Calculated properties

GeTa3Te6 (Cmc21) by DFT-PBE -> magnetic moment per atom 0.00 Bohr magnetons per atom
Zr3Be2C4 (R-3m, no. 166) by DFT (r2SCAN) -> magnetic moment per atom 0.00 Bohr magnetons per atom
Pd3Pb2Se2 (R-3m) by DFT (r2SCAN) -> ΔHf -0.46 eV atom⁻¹
NbFe2P2 (Pnma, no. 62) by DFT (r2SCAN) -> ΔHf -0.51 eV atom⁻¹
Na3Cr5O8 (R-3m, no. 166) by r2SCAN+U -> V/N 10.5 Å³/atom
FePtGe2 (Pmn21, no. 31) by DFT (r2SCAN) -> ΔHf -0.20 eV atom⁻¹
Sc3Al8Si (P4/mmm, no. 123) by DFT-PBE -> density 3.08 g/cc, ΔE vs. competing phases 28 meV atom⁻¹, cohesive energy 4.12 eV atom⁻¹, DOS(EF) 0.39 per eV per atom
Ti3Sb (P63/mmc) by DFT-PBE -> ΔHf -0.35 eV atom⁻¹
Y3O4Cl (Cmcm) by hybrid DFT (HSE06) -> calculated direct gap Eg^dir 5.70 eV
LiEuH3 (Pm-3m, no. 221) by DFT (r2SCAN) -> magnetic moment per atom 1.40 Bohr magnetons per atom
wurtzite gallium monophosphide by the RPA on the volume (on PBEsol's orbitals) -> RPA equilibrium volume 20.11 Å³/atom; vs lab value: GaP (F-43m): volume = 20.24 Å³/atom (diffraction)
Th3Pd5-type Y3Si5 by DFT-PBE -> magnetic moment per atom 0.00 Bohr magnetons per atom
PrAsTe (Pnma, no. 62) by DFT (r2SCAN) -> V/N 28.0 Å³/atom; vs lab value: volume = 26.90 Å³/atom (153 K, diffraction)
Y3AuO6 (P-1, no. 2) by DFT (r2SCAN) -> density 6.86 g/cc, ΔE vs. competing phases -27 meV atom⁻¹, cohesive energy 6.29 eV atom⁻¹
Gd2AlGe2 (Immm, no. 71) by DFT (r2SCAN) -> site magnetic moment (max.) 7.18 μ_B, magnetisation μ0M 1.58 T, abs(P(EF)) 36 %, energy change from FM to the most stable non-FM ordering 6 meV per magnetic atom
skippenite (Bi2TeSe2) (R-3m, no. 166) by hybrid DFT (HSE06) -> calculated direct gap Eg^dir 1.25 eV; vs lab value: Bi2TeSe2 (alloy, R-3m): band gap = 0.25 eV (ARPES at 10-80 K)
SbBrF2 (C2, no. 5) by r2SCAN+D4 -> calculated band gap Eg 4.18 eV
FeMoO(PO4) (C2/c, no. 15), element: Fe by PBEsol+U+V (U and V by linear response) -> largest atomic magnetic moment from PBEsol+U+V 3.44 μ_B
RbTiF4 (Pmma, no. 51) by r2SCAN+rVV10 -> density 3.67 g/cc, cohesive energy 5.09 eV atom⁻¹
LuMoO4(OH) (P21/c, no. 14), gap: HSE06, wavelength: 589, thickness: 500 by r2SCAN with independent particles and HSE06's gap, at long wavelengths -> independent-particle refractive index in the long-wavelength limit 2.04, IPA birefringence Δn(0) in the static limit 0.061
CsTc3Te3 (P63/m, no. 176) by r2SCAN+rVV10 -> V/N 28.4 Å³/atom
Ni2Ga2S5 (P-3m1, no. 164) by r2SCAN+rVV10 -> calculated band gap Eg 0.98 eV
Mn2VF6 (P42/mnm, no. 136) by r2SCAN+U -> site magnetic moment (max.) 4.26 μ_B, magnetisation μ0M 0.00 T, energy change from FM to the most stable non-FM ordering -11.7 meV per magnetic atom
Ni2SiP3 (P21, no. 4) by DFT (r2SCAN) -> bulk elastic modulus 146 GPa
pyrite-type iron dioxide (Pa-3, no. 205) by DFT (r2SCAN) -> V/N 8.1 Å³/atom; vs lab value: FeO2 (P1): volume = 14.21 Å³/atom (diffraction)
NaLiGeS3 (P21, no. 4) by r2SCAN+rVV10 -> ΔHf -0.99 eV atom⁻¹
K3AgTe5 (Amm2, no. 38) by r2SCAN+rVV10 -> magnetic moment per atom 0.00 Bohr magnetons per atom
molybdenum dioxydibromide (Fmm2, no. 42) by rev-vdW-DF2 -> V/N 22.6 Å³/atom
Na2PaF7 (C2/c) by r2SCAN+rVV10 -> magnetic moment per atom 0.00 Bohr magnetons per atom
PbFeVO5 (C2/c, no. 15) by r2SCAN+U -> site magnetic moment (max.) 3.88 μ_B, magnetisation μ0M 0.00 T, energy change from FM to the most stable non-FM ordering -123.7 meV per magnetic atom
CaSi2CN2 (Cm) by DFT (r2SCAN) -> bulk elastic modulus 192 GPa
V2Co2GaSb (I-42d, no. 122) by r2SCAN+rVV10 -> V/N 14.7 Å³/atom